{"compound": "CsCl-type HoRh", "method": "HSEsol", "unit-cell edge length a [Å]": 3.347, "measured": "a = 3.387 Å (CsCl type)"}
{"compound": "Na₃Li(SO₄)₂·6H₂O", "space_group": "R3c, no. 161", "method": "DFT-PBEsol", "unit-cell edge length a [Å]": 8.393, "lattice parameter c [Å]": 30.145, "measured": "a = 8.44, c = 30.19 Å"}
{"compound": "tarapacaite (K₂CrO₄)", "method": "DFT-PBEsol", "unit-cell edge length a [Å]": 7.612, "b lattice parameter [Å]": 5.859, "lattice parameter c [Å]": 10.349, "measured": "a = 5.92 Å (oP28, on the paper's own axes)"}
{"compound": "hcp Co", "space_group": "P63/mmc", "method": "MS2", "unit-cell edge length a [Å]": 2.464, "lattice parameter c [Å]": 4.080, "measured": "a = 2.507 Å (hcp, bulk)"}
{"compound": "rock salt AgF", "method": "vdW-DF2", "unit-cell edge length a [Å]": 5.119, "measured": "a = 4.92 Å (cF8)"}
{"compound": "BaZnOS", "space_group": "Cmcm", "method": "r2SCAN+D4", "unit-cell edge length a [Å]": 3.942, "b lattice parameter [Å]": 12.846, "lattice parameter c [Å]": 6.102, "measured": "a = 3.962, b = 12.854, c = 6.117 Å (240 K, diffraction, on the paper's own axes)"}
{"compound": "Na2CdGe2S6", "space_group": "Cc", "method": "rVV10", "unit-cell edge length a [Å]": 7.256, "b lattice parameter [Å]": 12.761, "lattice parameter c [Å]": 11.716, "angle between the a and c axes [°]": 98.23}
{"compound": "Pb7Bi4Se13", "space_group": "C2/m", "method": "r2SCAN+D4", "unit-cell edge length a [Å]": 14.127, "b lattice parameter [Å]": 4.241, "lattice parameter c [Å]": 23.758, "angle between the a and c axes [°]": 96.81, "measured": "a = 13.991, b = 4.262, c = 23.432 Å (300 K, on the paper's own axes)"}
{"compound": "Co2B", "space_group": "I4/mcm", "method": "MS2", "unit-cell edge length a [Å]": 4.886, "lattice parameter c [Å]": 4.320, "measured": "a = 5.014, c = 4.219 Å (Guinier powder XRD)"}
{"compound": "AuTeI", "space_group": "P21/c", "method": "DFT-PBE", "unit-cell edge length a [Å]": 8.025, "b lattice parameter [Å]": 7.885, "lattice parameter c [Å]": 7.416, "angle between the a and c axes [°]": 106.10, "measured": "a = 7.313, b = 7.624, c = 7.255 Å (crystal structure determination, on the paper's own axes)"}
{"compound": "LiYbW₂O₈ (lithium ytterbium tungsten oxide)", "space_group": "P2/c, no. 13", "method": "DFT-PBEsol", "unit-cell edge length a [Å]": 4.953, "b lattice parameter [Å]": 5.860, "lattice parameter c [Å]": 10.835, "angle between the a and c axes [°]": 114.60}
{"compound": "intermetallic LuAu₂", "space_group": "I4/mmm, no. 139", "method": "vdW-DF-cx", "unit-cell edge length a [Å]": 3.620, "lattice parameter c [Å]": 8.869, "measured": "a = 3.623, c = 8.875 Å (MoSi2 type)"}
{"compound": "braunite (Mn₇SiO₁₂)", "method": "r2SCAN0", "unit-cell edge length a [Å]": 9.387, "lattice parameter c [Å]": 18.594, "measured": "a = 9.432, c = 18.703 Å (cell quoted from de Villiers)"}
{"compound": "Hf2InC MAX phase", "space_group": "P63/mmc", "method": "revPBE+D3", "unit-cell edge length a [Å]": 3.291, "lattice parameter c [Å]": 14.699, "measured": "a = 3.308 Å (powder, X-ray diffraction)"}
{"compound": "CdGeP₂ chalcopyrite", "method": "LAK", "unit-cell edge length a [Å]": 5.853, "lattice parameter c [Å]": 10.956, "measured": "a = 5.768 Å (chalcopyrite, 298 K)"}
{"compound": "rock-salt CsH", "space_group": "Fm-3m", "method": "MS2", "unit-cell edge length a [Å]": 6.389, "measured": "a = 6.389 Å (rock-salt)"}
{"compound": "EuSe₂ (europium selenide)", "space_group": "I4/mcm, no. 140", "method": "PBE+D3", "unit-cell edge length a [Å]": 6.288, "lattice parameter c [Å]": 7.531, "measured": "a = 6.396, c = 7.859 Å (tetragonal, single crystal, 273 K, single-crystal X-ray diffraction)"}
{"compound": "Heusler Mn₂VAl", "space_group": "Fm-3m, no. 225", "method": "LAK", "unit-cell edge length a [Å]": 6.176, "measured": "a = 5.897 Å (L2_1)"}
{"compound": "iodargyrite (AgI)", "method": "vdW-DF3-opt2", "unit-cell edge length a [Å]": 4.611, "lattice parameter c [Å]": 7.554, "measured": "a = 4.58, c = 7.49 Å (wurtzite, 93 K)"}
{"compound": "BaV₂O₆·H₂O", "space_group": "P2₁2₁2₁, no. 19", "method": "DFT-PBE", "unit-cell edge length a [Å]": 7.456, "b lattice parameter [Å]": 9.079, "lattice parameter c [Å]": 10.279}
{"compound": "rock salt CsF", "space_group": "Fm-3m, no. 225", "method": "optB86b-vdW", "unit-cell edge length a [Å]": 5.988, "measured": "a = 6.01 Å (rock-salt, 298 K)"}
{"compound": "La4Ni3O10", "space_group": "Cmce", "method": "optB86b-vdW", "unit-cell edge length a [Å]": 5.389, "b lattice parameter [Å]": 27.705, "lattice parameter c [Å]": 5.456, "measured": "a = 5.413, b = 27.96, c = 5.462 Å (diffraction, on the paper's own axes)"}
{"compound": "body-centered cubic Na", "method": "MS2", "unit-cell edge length a [Å]": 4.195, "measured": "a = 4.29 Å (cubic)"}
{"compound": "AlO(OH)", "space_group": "Pmn2₁, no. 31", "method": "DFT-PBEsol", "unit-cell edge length a [Å]": 2.841, "b lattice parameter [Å]": 4.198, "lattice parameter c [Å]": 4.709, "measured": "a = 2.832, b = 4.224, c = 4.713 Å (diffraction, on the paper's own axes)"}